First-principles data

Q: What does SevenNet-0+D3(BJ) (machine-learned potential) give for Cd4PbS3Te2 (R3m) (on the lattice of Cd4HgS3Te2) (remark: without LO-TO splitting)?
A: The highest zone-center phonon is 298 cm⁻¹.

Q: What does DFT-HSE06 give for ordered GaP0.25As0.75 (Pm, No. 6) (using the Al4PAs3 cell parameters)?
A: The theoretical band gap is 1.53 eV.
In the lab, GaP0.25As0.75 (alloy, F-43m) shows a band gap of 1.72 eV (film, photoluminescence).

Q: What does rev-vdW-DF2 give for La2GaAl2Ge (P-6m2, No. 187) ((0001) plane strained biaxially by -0.5%)?
A: The density of states within about 0.2 eV of the Fermi level is 0.408 states/eV per atom, the energy relative to the unstrained cell is 0.635 meV/atom and the mean in-plane stress, positive in tension is -0.822 GPa.

Q: What does r²SCAN+rVV10 give for MgCu2PbTe4 (I-42m, No. 121)?
A: The formation energy is -0.31 eV per atom.

Task: estimate the PET-MAD-S 1.6 (machine-learned potential) result for ordered In0.2Ga0.2Al0.6Sb (R3m, No. 160).
Answer: volume 30.5 Å³ per atom

Q: What does optPBE-vdW give for Sc2CrN3 (C2/m)?
A: The magnetic moment is 0.00 μB per atom.

Q: What does PBEsol+D3(BJ) give for InGa2PAs2 (P3m1, No. 156) (remark: doubtful: it includes the strain energy of another functional's geometry)?
A: The formation energy is -0.20 eV per atom.

Task: estimate the DFT-r2SCAN result for scheelite calcium tungstate.
Answer: bulk modulus 85 GPa
Experimentally, it has a bulk modulus of 76.5 GPa (scheelite, single crystal, 298 K, adiabatic).

Q: What does DFT-r2SCAN give for HfGeO4 (P21212)?
A: The lowest optical phonon at the zone centre (negative if imaginary) is 108.4 cm⁻¹, the mean lattice thermal conductivity at 300 K is 5.519 W/(m K) and the mean lattice thermal conductivity at 300 K with a single isotope of each element is 5.548 W/(m K).

Q: What does vdW-DF2 give for wurtzite indium arsenide (-0.8% uniaxial strain parallel to [0001])?
A: The energy relative to the unstrained cell is 0.481 meV/atom and the uniaxial stress, positive in tension is -0.581 GPa.

Q: What does DFT-r2SCAN give for Ba2V3O9 (P21, No. 4) (+2.25% uniaxial strain parallel to [001])?
A: The volume is 15.1 Å³ per atom.
In the lab, unstrained Ba2V3O9 (P21) shows a volume of 14.70 Å³/atom (diffraction).

Task: estimate the vdW-DF-cx result for LiAlSiO4 (I-4, No. 82) (remark: doubtful).
Answer: hole mass (harmonic mean over directions) 5.372 m_e

Task: estimate the DFT-r2SCAN result for CaIrGaSi (R3m, No. 160).
Answer: density 6.973 g/cm³, mean distance to the nearest neighbour 2.615 Å, lattice constant a 4.126 Å, lattice constant c 16.00 Å and mean distance from the Si site to its 6 nearest neighbours 2.578 Å

Task: estimate the DFT-r2SCAN result for zirconium digermanide (ZrGe2) (Fddd, No. 70).
Answer: phonon-limited resistivity at 300 K 16.7 μΩ cm
When ZrGe2 (Cmcm) is measured, the resistivity is 126 μΩ cm (polycrystal, hot-pressed).

Q: What does DFT-r2SCAN give for SbS (P-3m1) (+0.75% shear strain between [11-20] and [0001])?
A: The theoretical band gap is 0.00 eV.

Task: estimate the optB88-vdW result for CsAuCdTe2 (Cmme, No. 67).
Answer: hole mass (harmonic mean over directions) 0.549 m_e